| Formula | Space group | Case | Theory | Result | experimental value |
|---|---|---|---|---|---|
| A15 PbNb$_3$ | Pm-3n, No. 223 | - | r²SCAN | volume 19.2 Å³ per atom | volume 18.30 Å³/atom (diffraction) |
| rhodium tin sulfide RhSnS | Pbca, No. 61 | - | r²SCAN | density 7.56 g/cm³; energy above competing phases 18 meV/atom; cohesive energy 4.47 eV/atom | - |
| SrGa2B2O7 | Cmcm | neutral O vacancy | r2SCAN+rVV10 | change of the net moment by a vacancy 0.00 μB | - |
| Zr6CoGa2 | P-62m | compare: mixture | LDA | volume in LDA 18.60 Å³ per atom; formation energy in LDA -0.449 eV per atom; largest moment on an atom in LDA 0.00 μB | - |